Simulation summary

| Compound | Space group | Theory | Cell volume per atom [A^3/atom] | experimental value |
|---|---|---|---|---|
| Ga1 Na1 Te2 | No. 122 | r2SCAN+rVV10 | 33 | - |
| Ca1 Cd1 O6 Ti2 | No. 146 | DFT-r2SCAN | 11 | - |
| In3 Zr1 | No. 139 | DFT-r2SCAN | 22 | - |
| NaSrBiI2 | P4/nmm | r2SCAN+rVV10 | 36 | - |
| Ba1 Cd1 H1 Tl1 | No. 129 | rev-vdW-DF2 | 25 | - |
| As1 F6 Tl1 | No. 148 | DFT-r2SCAN | 15 | - |
| Cr3 O12 Rb1 Tl2 | No. 147 | r2SCAN+rVV10 | 15 | - |
| ZrBrCl | P-6m2 | vdW-DF-cx | 23 | - |
| Li2 S3 Ti1 | No. 15 | r2SCAN+rVV10 | 16 | - |
| Ba1 Bi2 K4 | No. 160 | DFT-r2SCAN | 44 | - |
| Hf3 Nb4 Pt1 | No. 99 | DFT-r2SCAN | 19 | - |
| Br3 Nb1 O1 | No. 113 | r2SCAN+D4 | 27 | - |
| Bi2As | P-3m1 | vdW-DF3-opt2 | 30 | - |
| BiInSe | R-3m | r2SCAN+rVV10 | 32 | - |
| K2 S3 | No. 36 | DFT-PBEsol | 26 | volume = 27.08 Å³/atom (diffraction) |
| Ag1 Cl2 Na1 | No. 123 | DFT-r2SCAN | 22 | - |
| K1 O1 Rb1 | No. 216 | r2SCAN+rVV10 | 23 | - |
| F12 I1 K3 P2 | No. 167 | r2SCAN+rVV10 | 16 | - |
| La1 N1 | No. 160 | r2SCAN+rVV10 | 19 | La1 N1 (Fm-3m): volume = 18.30 Å³/atom (diffraction) |
| Ag1 Li1 Sn2 Te3 | No. 160 | DFT-r2SCAN | 29 | - |
| Li2LaSbSe4 | C2 | DFT-r2SCAN | 26 | - |
| Li1 Mg1 Pd1 Si1 | No. 216 | DFT-r2SCAN | 14 | - |
| As1 Ba1 Li1 | No. 187 | r2SCAN+rVV10 | 27 | - |
| As1 K3 Sb2 Sn3 | No. 36 | r2SCAN+rVV10 | 34 | - |
| TaNBr | Pmmn | r2SCAN+rVV10 | 19 | - |
| Au1 Rh1 Th2 | No. 38 | DFT-r2SCAN | 25 | - |
| NiPd4GaAs | P4/mmm | DFT-r2SCAN | 15 | - |
| Al1 Ga1 Mg1 | No. 141 | DFT-r2SCAN | 18 | - |
| KSnCl3 | P21/m | r2SCAN+rVV10 | 30 | - |
| O4 Rb2 W1 | No. 227 | DFT-r2SCAN | 20 | O4 Rb2 W1 (C2/m): volume = 20.38 Å³/atom (diffraction) |
| Ag1 Al5 Ca3 | No. 164 | DFT-PBEsol | 21 | - |
| CaPd7H2 | Fm-3m | DFT-r2SCAN | 13 | - |